DFT results

1. cubic zirconium(III) nitride, B_N, 1/27 substitution: PBEsol lattice constant a 4.562 Å, mean distance from the doped site to its 6 nearest neighbours 2.296 Å, change in volume per atom 0.760 %
2. InGaPSb [Pmc2₁]: r2SCAN lattice constant a 4.253 Å, lattice constant b 7.349 Å, lattice constant c 6.935 Å, density 5.168 g/cm³, mean distance to the nearest neighbour 2.490 Å, mean distance from Sb to its 4 nearest neighbours 2.731 Å
3. Ga₄Al₄P₅As₃ [Cm], Sn_P (site 2 of 5), 1/10 substitution: r2SCAN lattice constant a 26.03 Å, lattice constant b 3.938 Å, lattice constant c 6.830 Å, mean distance from the doped site to its 4 nearest neighbours 2.580 Å, change in volume per atom 2.356 %
4. Ge₃Sn₃N₈ [Pm], Sb_Ge (site 1 of 3), 1/6 substitution: PBEsol lattice constant a 8.533 Å, lattice constant b 3.319 Å, lattice constant c 8.511 Å, mean distance from the doped site to its 4 nearest neighbours 2.031 Å, change in volume per atom 3.167 %
5. LiC [Immm], B substituting for C, 1 in 16: r2SCAN lattice constant a 3.615 Å, lattice constant b 4.836 Å, lattice constant c 5.379 Å, mean distance from the doped site to its nearest neighbour 1.364 Å, change in volume per atom 1.212 %
6. CsCl-type ScAg: PBE lattice constant a 3.440 Å, density 6.232 g/cm³, mean distance to the nearest neighbour 2.979 Å, shortest distance between two atoms 2.979 Å [expt.: a = 3.412 Å (experimental lattice constant quoted from earlier work)]
7. γ-phosphorus(V) nitride, Ge_P (4-fold site), 1/12 substitution: r2SCAN lattice constant a 2.633 Å, lattice constant b 12.95 Å, lattice constant c 4.452 Å, mean distance from the doped site to its 4 nearest neighbours 1.791 Å, change in volume per atom 1.952 %
8. HfTlAlBi₂ [P4̄m2]: PBEsol lattice constant a 4.137 Å, lattice constant c 9.046 Å
9. MgPb₂S₂Se [C2/m], Al_Mg, 1/5 substitution: PBE lattice constant a 7.059 Å, lattice constant b 12.78 Å, lattice constant c 3.978 Å, mean distance from the doped site to its 6 nearest neighbours 2.587 Å, change in volume per atom -0.857 %
10. PbCdI₄ [R3̄m], Al_Pb, 1/4 substitution: PBE+D3(BJ) lattice constant a 4.342 Å, lattice constant c 41.45 Å, mean distance from the doped site to its 6 nearest neighbours 2.963 Å, change in volume per atom -2.139 %
11. Cu₂ScGaO₄ [P3̄m1], Zn_Ga, 1/4 substitution: PBE lattice constant a 3.156 Å, lattice constant c 11.49 Å, mean distance from the doped site to its 6 nearest neighbours 2.150 Å, change in volume per atom 0.789 %
12. HfTi4N5 [I4/m], Zr substituting for Hf, 25% Zr: PBEsol lattice constant a 6.766 Å, lattice constant c 4.281 Å, mean distance from the doped site to its 6 nearest neighbours 2.182 Å, change in volume per atom 0.165 %
13. iron orthovanadate-II, Mo_V, 1/6 substitution: PBE (remark: not the ground state) lattice constant a 5.704 Å, lattice constant b 8.450 Å, lattice constant c 6.241 Å, mean distance from the doped site to its 4 nearest neighbours 1.783 Å, change in volume per atom 1.549 %
14. W₄Se₃Te₅ [Pm]: PBE+D3(BJ) lattice constant a 6.116 Å, lattice constant b 3.405 Å, lattice constant c 13.32 Å, β of the conventional cell 91.35 °
15. SnGeSb2Te5 [Cm]: r2SCAN lattice constant a 13.74 Å, lattice constant b 6.181 Å, lattice constant c 9.701 Å
16. Al₁₅SnSe₁₂S₄ [P3m1]: r²SCAN+D3(BJ) lattice constant a 7.406 Å, lattice constant c 16.29 Å
17. YAlO₃ (yttrium monoaluminate) [R32], Ge_Al, 1/8 substitution: r2SCAN lattice constant a 5.394 Å, lattice constant c 13.76 Å, mean distance from the doped site to its 6 nearest neighbours 2.119 Å, change in volume per atom 1.627 %
18. BaCu₂As₂ [I4/mmm]: r2SCAN lattice constant a 4.208 Å, lattice constant c 11.74 Å, density 6.620 g/cm³, mean distance to the nearest neighbour 2.645 Å, shortest distance between two atoms 2.453 Å [expt.: a = 4.445, c = 10.073 Å (ThCr2Si2 type, single crystal, 300 K, single-crystal X-ray diffraction)]
19. ScAlO₃ (scandium orthoaluminate) [R32]: PBEsol lattice constant a 5.069 Å, lattice constant c 13.56 Å, density 3.959 g/cm³, mean distance to the nearest neighbour 1.956 Å, mean distance from Al to its 6 nearest neighbours 1.952 Å [expt.: ScAlO3 (perovskite, Pnma): density 4.28 g/cm³]
20. moissanite-6H (carborundum), Ga_Si (site 1 of 3), 16.7% Ga substitution: PBE lattice constant a 3.107 Å, lattice constant c 15.56 Å
21. Ge₂SSe [R3m]: LDA lattice constant a 3.817 Å, lattice constant c 19.12 Å
22. Hf₆ZrC₄N₃ [R3m], B_C (site 1 of 4), 8.33% B substitution: PBEsol lattice constant a 3.242 Å, lattice constant c 55.45 Å, mean distance from the doped site to its 6 nearest neighbours 2.320 Å, change in volume per atom 0.483 %
23. CaFCl [P4/nmm], O_F, 12.5% O doping, +0.75% biaxial strain in the (001) plane: LDA lattice constant a 3.808 Å, lattice constant c 6.576 Å, mean distance from the doped site to its 4 nearest neighbours 2.281 Å, change in volume per atom -0.191 %
24. CaAg [Cmcm]: PBE lattice constant a 4.115 Å, lattice constant b 11.41 Å, lattice constant c 4.666 Å, density 4.484 g/cm³, mean distance to the nearest neighbour 3.048 Å, shortest distance between two atoms 2.895 Å [expt.: a = 4.052, b = 11.447, c = 4.644 Å (single crystal, single-crystal X-ray diffraction, on the paper's own axes)]
25. Pb₂SSe [R3̄m]: PBEsol lattice constant a 4.246 Å, lattice constant c 20.78 Å
26. YScN₂ [P4/mmm], O_N (next to 4 Sc and 2 Y), 1/16 substitution: PBEsol lattice constant a 3.316 Å, lattice constant c 4.658 Å, mean distance from the doped site to its 6 nearest neighbours 2.385 Å, change in volume per atom -0.227 %
27. titanium(IV) oxide-B: r2SCAN lattice constant a 12.21 Å, lattice constant b 3.744 Å, lattice constant c 6.560 Å, density 3.699 g/cm³, mean distance to the nearest neighbour 1.856 Å, β of the conventional cell 107.0 ° [expt.: a = 12.197, b = 3.754, c = 6.535 Å (on the paper's own axes), density 3.73 g/cm³ (TiO2(B), monoclinic)]
28. Ti2SO [Imm2]: PBEsol lattice constant a 2.988 Å, lattice constant b 6.106 Å, lattice constant c 5.332 Å, density 4.908 g/cm³, mean distance to the nearest neighbour 2.237 Å, shortest distance between two atoms 2.197 Å
29. TaInSe₂ [P3m1]: PBEsol lattice constant a 3.389 Å, lattice constant c 9.230 Å
30. In2PAs [R3m], S substituting for As, 1 in 7: PBE lattice constant a 4.303 Å, lattice constant c 21.05 Å, mean distance from the doped site to its 4 nearest neighbours 2.678 Å, change in volume per atom 0.422 %
31. δ-molybdenum mononitride [P6₃mc], C_N (site 2 of 2), 1/16 substitution: PBE lattice constant a 5.752 Å, lattice constant c 5.663 Å, mean distance from the doped site to its 6 nearest neighbours 2.166 Å, change in volume per atom 0.178 %
32. TiTaCN [R3m], P_C, 1/7 substitution: r2SCAN lattice constant a 3.130 Å, lattice constant c 15.31 Å, mean distance from the doped site to its 6 nearest neighbours 2.373 Å, change in volume per atom 3.675 %